We ran HSE06 on B20 RuGe (remark: doubtful: the step to a band edge, which was taken from another method's bands, may not hold here) and found that its theoretical energy band gap is 0.54 eV. When it is measured, the band gap is 0.15 eV (B20 cubic, ceramic, electrical resistivity). We ran PBE on a neutral As monovacancy in tetragonal ordered AlSb<sub>0.5</sub>As<sub>0.5</sub> (P-4m2, tetragonal) (supercell size: 32 atoms) and found that its mean radial displacement of the defect's first coordination shell (positive outward) is -0.240 angstrom and its largest displacement of a host atom is 0.291 angstrom. We ran PBE on As substituting for Ge in GeSi5 (P-3m1) (1 in 8) and found that its lattice parameter a is 3.909 angstrom, its lattice constant c is 19.02 angstrom, its ⟨d⟩ from the doped site to its 4 NNs is 2.449 angstrom and its lattice volume change on a per-atom basis is -0.209 %. We ran PBEsol on NiAs-type MoN and found that its density of states N(E) averaged over approximately E<sub>F</sub> ± 0.2 eV is 0.784 states/eV per atom and its Fermi-surface average of v<sub>F</sub> is 3.734 10⁵ m/s. When HfZrN2 (Pmma) is calculated with PBE, the incompressibility is 255 GPa. When a substitutional Ga impurity at the Al site (site 3 of 4) in orthorhombic intermetallic Cu<sub>3</sub>Al<sub>5</sub> (Pmm2, orthorhombic) (20% Ga doping) is calculated with PBE, the lattice parameter a is 3.795 angstrom, the b is 5.703 angstrom, the ⟨d⟩ from the doped site to its 12 NNs is 2.752 angstrom and the lattice volume change on a per-atom basis is 0.628 %. When monoclinic MoWPt<sub>4</sub>NiSi<sub>5</sub> (Pm, monoclinic) is calculated with r2SCAN, the density of states N(E) averaged over approximately E<sub>F</sub> ± 0.4 eV is 0.405 states/eV per atom and the energy relative to the composition-weighted average of Mo<sub>2</sub>Pt<sub>4</sub>NiSi<sub>5</sub> and W<sub>2</sub>Pt<sub>4</sub>NiSi<sub>5</sub> in their Pm forms is -4.084 meV per atom. We ran r2SCAN on the (010) surface of LiC (Immm) (9.6 Å film) and found that its ionisation energy is 6.44 eV. We ran PBEsol on a substitutional Ga impurity at the Sb site in hexagonal barium platinum antimonide BaPtSb (P-6m2, hexagonal) (1/8 substitution) and found that its density of states N(E) averaged over approximately E<sub>F</sub> ± 0.4 eV is 0.577 states/eV per atom. We ran PBE0@PBE on an ultrathin sheet of Ga<sub>2</sub>BiSbTe<sub>6</sub> (remark: doubtful) and found that its ionisation energy is 5.86 eV. When TaTi2Se6 (C2/m) is calculated with rev-vdW-DF2, the density of states N(E) averaged over approximately E<sub>F</sub> ± 0.2 eV is 0.452 states/eV per atom. When the (100) surface of AuCuAl4 (I422) (9.2 Å film) is calculated with PBEsol, the work function φ is 4.16 eV. When a neutral interstitial O atom in tetragonal calcium lanthanum silicide Ca<sub>3</sub>LaSi<sub>8</sub> (P-4m2, tetragonal) (supercell size: 24 atoms) is calculated with r2SCAN, the largest displacement of a host atom is 0.360 angstrom. When the (010) surface of orthorhombic calcium copper oxide Ca<sub>2</sub>CuO<sub>3</sub> (Immm, orthorhombic) (film thickness 7.6 Å) is calculated with revPBE, the electron affinity (EA) is 2.99 eV. When monoclinic ordered Sc<sub>0.6</sub>In<sub>0.4</sub>N (C2/m, monoclinic) is calculated with B3LYP, the theoretical energy band gap is 2.97 eV. When the (11-20) surface of trigonal indium aluminum nitride InAl<sub>2</sub>N<sub>3</sub> (P3m1, trigonal) (film thickness 9.8 Å) is calculated with optB86b-vdW, the ionisation energy is 5.41 eV. When a neutral B monovacancy (site 1 of 3) in orthorhombic iron cobalt boride Fe<sub>3</sub>CoB<sub>4</sub> (Amm2, orthorhombic) (supercell size: 24 atoms) is calculated with PBEsol, the density of states N(E) averaged over approximately E<sub>F</sub> ± 0.4 eV is 0.732 states/eV per atom, the spin polarization near the Fermi level is -43.65 %, the net spin magnetic moment per cell is 11.67 Bohr magnetons and the largest on-site spin moment is 1.908 Bohr magnetons. We ran MACE-MPA-0+D3(BJ) (machine-learned potential) on monoclinic HfPtSSe<sub>3</sub> (Pm, monoclinic) and found that its lowest zone-centre optic mode frequency (negative when imaginary) is 61.62 cm^-1. When rhombohedral intermetallic Ag<sub>4</sub>Al (R-3m, rhombohedral) is calculated with r2SCAN, the ΔH<sub>f</sub> is -0.01 eV atom⁻¹. When a neutral Cd vacancy (site 2 of 6) in Cd2SeTe (P3m1) (36-atom cell) is calculated with PBE, the mean radial displacement of the defect's first coordination shell (positive outward) is -0.300 angstrom and the largest displacement of a host atom is 0.305 angstrom. We ran LDA on cubic intermetallic TaMnIrAl (F-43m, cubic) and found that its incompressibility is 269 GPa. We ran PBE on trigonal ordered Ge<sub>1.5</sub>Si<sub>1.5</sub>N<sub>4</sub> (P31c, trigonal) and found that its lattice parameter a is 8.023 angstrom and its lattice constant c is 5.832 angstrom. When monoclinic indium gallium aluminum arsenide In<sub>2</sub>Ga<sub>3</sub>AlAs<sub>6</sub> (Cm, monoclinic) is calculated with PBEsol, the crystal density is 5.181 g/cm3, the average nearest-neighbour interatomic distance is 2.480 angstrom, the lattice parameter a is 15.24 angstrom, the b is 4.089 angstrom, the lattice constant c is 9.788 angstrom and the conventional unit-cell parameter β is 105.8 °. We ran PBEsol on Hg5S2Se2Te (Imm2) (remark: doubtful) and found that its arithmetic mean of the Voigt and Reuss shear moduli is 13.00 GPa, its isotropic Young's modulus in the Voigt–Reuss–Hill (VRH) scheme is 36.01 GPa, its Poisson's ratio (Hill) is 0.385, its aggregate compressional wave velocity V<sub>P</sub> is 2.976 km s⁻¹, its polycrystalline shear wave velocity is 1.287 km s⁻¹ and its Debye temperature from elastic wave velocities is 141.5 K. We ran PBEsol on a neutral In monovacancy (site 3 of 3) in hexagonal intermetallic In<sub>7</sub>Bi (P-6m2, hexagonal) (supercell size: 24 atoms) and found that its density of states N(E) averaged over approximately E<sub>F</sub> ± 0.4 eV is 0.532 states/eV per atom. When the (100) surface of orthorhombic InAl<sub>2</sub>As<sub>2</sub>Sb (Imm2, orthorhombic) (film thickness 6.3 Å) is calculated with HSE06@PBE, the electron affinity (EA) is 4.61 eV. When CoNiP2 (Pmma) is calculated with PBEsol, the ΔH<sub>f</sub> is -0.54 eV atom⁻¹. We ran PET-MAD-S 1.6 (machine-learned potential) on a substitutional Bi impurity at the Pb site in tetragonal tin lead sulfide SnPbS<sub>2</sub> (P4/mmm, tetragonal) (1/8 substitution) and found that its substitution energy is 1.08 eV. We ran PBEsol on the (001) surface of monoclinic iron molybdenum silicide FeMoSi<sub>2</sub> (P2<sub>1</sub>, monoclinic) (film thickness 14.0 Å) and found that its average nearest-neighbour interatomic distance is 2.343 angstrom, its film thickness (nucleus to nucleus) is 12.66 angstrom and its shortest nearest-neighbor distance is 2.256 angstrom. When the (10-10) surface of hexagonal InGaO3 (P63/mmc) (11.5 Å film) is calculated with PBE+D3(BJ) (remark: doubtful: it includes the strain energy of another functional's geometry), the specific surface energy is 1.24 J/m2. When delafossite CuInO<sub>2</sub> (R-3m, rhombohedral) is calculated with PBEsol, the V/N is 13.6 Å^3/atom. Experimentally, it has a volume of 13.60 Å³/atom (diffraction). We ran PBEsol on cubic K (Fm-3m, cubic) (remark: doubtful) and found that its lattice parameter a is 6.571 angstrom, its average nearest-neighbour interatomic distance is 4.647 angstrom and its mean interatomic distance between potassium and its 12 nearest neighbouring atoms is 4.647 angstrom.